Within DFT-r2SCAN, rhombohedral Fe₆Ta₅Hf₂ [No. 166] is found to have a largest atomic magnetic moment of 2.25 μ_B, a magnetic polarization J of 0.00 T, an abs((N_↑ − N_↓)/(N_↑ + N_↓)) at EF of 0.00 % and a ferromagnetic stabilization energy relative to the lowest competing magnetic order of -18 meV per magnetic atom. monoclinic Pb₃Ti₈O₄ [No. 12] was studied in DFT-r2SCAN, where its largest atomic magnetic moment equals 0.09 μ_B, its magnetic polarization J equals 0.04 T and its abs((N_↑ − N_↓)/(N_↑ + N_↓)) at EF equals 8 %. orthorhombic copper(II) chromate (CuCrO₄) [No. 63] was studied in r2SCAN+U+rVV10, where its largest atomic magnetic moment equals 0.73 μ_B, its magnetic polarization J equals 0.00 T and its ferromagnetic stabilization energy relative to the lowest competing magnetic order equals -2 meV per magnetic atom. Measurements on CuV2O6 (triclinic, P-1) find an ordered moment of 0.72 μB (for Cu, 0 K, powder neutron diffraction with NMR extrapolation). Within r2SCAN+U, monoclinic copper metavanadate (CuV₂O₆) [No. 15] is found to have a largest atomic magnetic moment of 0.67 μ_B, a magnetic polarization J of 0.00 T and a ferromagnetic stabilization energy relative to the lowest competing magnetic order of -1 meV per magnetic atom. Measurements on CoMnSb (F-43m) find a saturation moment per atom of 1.33 μB (C1b). Within DFT-r2SCAN, half-Heusler CoMnSb [No. 216] is found to have a largest atomic magnetic moment of 3.69 μ_B, a magnetic polarization J of 0.73 T, an abs((N_↑ − N_↓)/(N_↑ + N_↓)) at EF of 68 % and a ferromagnetic stabilization energy relative to the lowest competing magnetic order of 9 meV per magnetic atom. triclinic KCu₃Ni₃ScP₈O₂₈ [No. 1] was studied in r2SCAN+U, where its largest atomic magnetic moment equals 1.74 μ_B, its magnetic polarization J equals 0.02 T and its ferromagnetic stabilization energy relative to the lowest competing magnetic order equals -6 meV per magnetic atom. Within DFT-r2SCAN, orthorhombic Ga₃Zr₆Si [No. 38] is found to have a largest atomic magnetic moment of 0.40 μ_B, a magnetic polarization J of 0.00 T, an abs((N_↑ − N_↓)/(N_↑ + N_↓)) at EF of 0.00 % and a ferromagnetic stabilization energy relative to the lowest competing magnetic order of -11 meV per magnetic atom. Within DFT-r2SCAN, hexagonal Ta₈K₃Te₄Se₆S₆ [No. 187] (remark: the magnetic order is undecided) is found to have a largest atomic magnetic moment of 0.18 μ_B, a magnetic polarization J of 0.00 T, an abs((N_↑ − N_↓)/(N_↑ + N_↓)) at EF of 0.00 % and a ferromagnetic stabilization energy relative to the lowest competing magnetic order of -3 meV per magnetic atom. Within DFT-r2SCAN, Mn4FeGeB2 [I4/mcm] is found to have a largest atomic magnetic moment of 2.62 μ_B, a magnetic polarization J of 1.65 T, an abs((N_↑ − N_↓)/(N_↑ + N_↓)) at EF of 26 % and a ferromagnetic stabilization energy relative to the lowest competing magnetic order of 23 meV per magnetic atom. Within DFT-r2SCAN, tetragonal CdPt₄Pd₆Fe [No. 123] is found to have a largest atomic magnetic moment of 3.49 μ_B, a magnetic polarization J of 0.40 T, an abs((N_↑ − N_↓)/(N_↑ + N_↓)) at EF of 62 % and a ferromagnetic stabilization energy relative to the lowest competing magnetic order of 14 meV per magnetic atom. Within DFT-r2SCAN, orthorhombic TcTi₁₁Pb₁₂O₃₅F [No. 42] is found to have a largest atomic magnetic moment of 2.20 μ_B, a magnetic polarization J of 0.00 T and a ferromagnetic stabilization energy relative to the lowest competing magnetic order of -4 meV per magnetic atom. Y7V8O24 [Cm] was studied in DFT-r2SCAN, where its largest atomic magnetic moment equals 1.41 μ_B, its magnetic polarization J equals 0.35 T and its ferromagnetic stabilization energy relative to the lowest competing magnetic order equals 7 meV per magnetic atom. Mn6Ti8O25 [Pm-3m] was studied in r2SCAN+rVV10, where its largest atomic magnetic moment equals 3.14 μ_B and its magnetic polarization J equals 0.00 T. Within DFT-r2SCAN, tetragonal Al₁₆Pd₇Ti₆ [No. 107] (remark: the magnetic order is undecided) is found to have a largest atomic magnetic moment of 0.94 μ_B, a magnetic polarization J of 0.07 T, an abs((N_↑ − N_↓)/(N_↑ + N_↓)) at EF of 18 % and a ferromagnetic stabilization energy relative to the lowest competing magnetic order of 7 meV per magnetic atom. Within DFT-r2SCAN, orthorhombic Mn₃As [No. 63] is found to have a largest atomic magnetic moment of 4.00 μ_B, a magnetic polarization J of 0.00 T and an abs((N_↑ − N_↓)/(N_↑ + N_↓)) at EF of 0.00 %. Within DFT-r2SCAN, tetragonal AlCo₂Li [No. 139] is found to have a largest atomic magnetic moment of 1.39 μ_B, a magnetic polarization J of 0.63 T and an abs((N_↑ − N_↓)/(N_↑ + N_↓)) at EF of 0.00 %.